Simulation summary

Compound, Space group, Case, Theory, Volume [Å³/atom], experimental value
trigonal InGaPSb, "P3m1, No. 156", (0001)-plane biaxial strain: -2%, PET-MAD-S 1.6 (machine-learned potential), 26.6, -
TiO2, P42/nmc, at 2 GPa, DFT (PBE), 10.0, "TiO2 (P42/mnm) at ambient pressure: volume 10.39 Å³/atom (300 K, diffraction)"